DFT results

* hexagonal-diamond germanium, +4.5% equibiaxial strain in (11-20): GFN1-xTB (tight binding) cell volume per atom 25.9 A^3/atom [measured: unstrained Ge (Fd-3m): volume 22.64 Å³/atom (298 K, diffraction)]
* Cd4Ge3La4Si (space group #5): HSE06 cell volume per atom 25.7 A^3/atom
* Pb2SSe (space group #123), +1.5% equibiaxial strain in (001): MACE-MPA-0 (machine-learned potential) cell volume per atom 29.5 A^3/atom
* PbW3 (space group #223), +1.5% equibiaxial strain in (111): PBEsol cell volume per atom 17.3 A^3/atom
* HgPbSe2 (space group #156): PBEsol cell volume per atom 29.2 A^3/atom
* C28H12F4N4O2S2 (space group P-1), at 1 GPa: PET-MAD-S 1.6+D3(BJ) (machine-learned potential) cell volume per atom 10.5 A^3/atom [measured: C28H12F4N4O2S2 (P-1) at ambient pressure: volume 11.58 Å³/atom (298 K, diffraction)]
* In2Al4N3As3 (space group P3m1): N12 cell volume per atom 17.3 A^3/atom
* Au2C2N2SeTe (space group #156): r²SCAN cell volume per atom 26.4 A^3/atom
* La4Ru4AlGa (space group C2): PET-OMat-S (machine-learned potential) cell volume per atom 22.2 A^3/atom
* F6In2MnZn (space group #225), -1% strain applied along the [110] axis: PBEsol cell volume per atom 14.4 A^3/atom
* AlCo2Cu4 (space group #12): PBEsol cell volume per atom 11.3 A^3/atom
* SbCl5 (antimony pentachloride) (space group #194): LDA cell volume per atom 28.1 A^3/atom [measured: volume 32.43 Å³/atom (diffraction)]